Simulation summary

CoFeB (#46) (biaxial ε_∥ = +0.75%, (001) plane) was studied in MACE-MPA-0 (machine-learned potential), where its average volume per atom equals 8.9 A^3/atom.
Ga4InAsSb4 (#160) (biaxial ε_∥ = -0.5%, (11-20) plane) was studied in PET-MAD-S 1.6 (machine-learned potential), where its average volume per atom equals 28.7 A^3/atom.
Within LDA, Y2In3GaAs6 (Pmm2) (at 4 GPa) is found to have an average volume per atom of 20.9 A^3/atom.
TaGe (#65) was studied in r2SCAN, where its average volume per atom equals 19.3 A^3/atom.
Experimentally, Sc2O3 (Ia-3) has a volume of 11.80 Å³/atom (diffraction). Within r2SCAN+rVV10, Sc2O3 (#148) is found to have an average volume per atom of 12.2 A^3/atom.
Within AM05, La4Se3S2O2 (#38) is found to have an average volume per atom of 24.7 A^3/atom.
Within PBEsol, TiCaAsI (#25) is found to have an average volume per atom of 30.5 A^3/atom.
Within PET-OMat-S (machine-learned potential), SnHf3O8 (#115) is found to have an average volume per atom of 11.5 A^3/atom.
Within r2SCAN, HgCaC2O6 (#148) is found to have an average volume per atom of 12.4 A^3/atom.
CaPbTi2O6 (P4/mmm) (at 8 GPa) was studied in PBEsol+U, where its average volume per atom equals 11.5 A^3/atom.
Within Stillinger-Weber (force field), Zn3CdSe2Te2 (#6) (biaxial ε_∥ = -1.2%, (001) plane) is found to have an average volume per atom of 26.3 A^3/atom.
Within PBE, Ni2CoHf2Si4 (#44) is found to have an average volume per atom of 15.6 A^3/atom.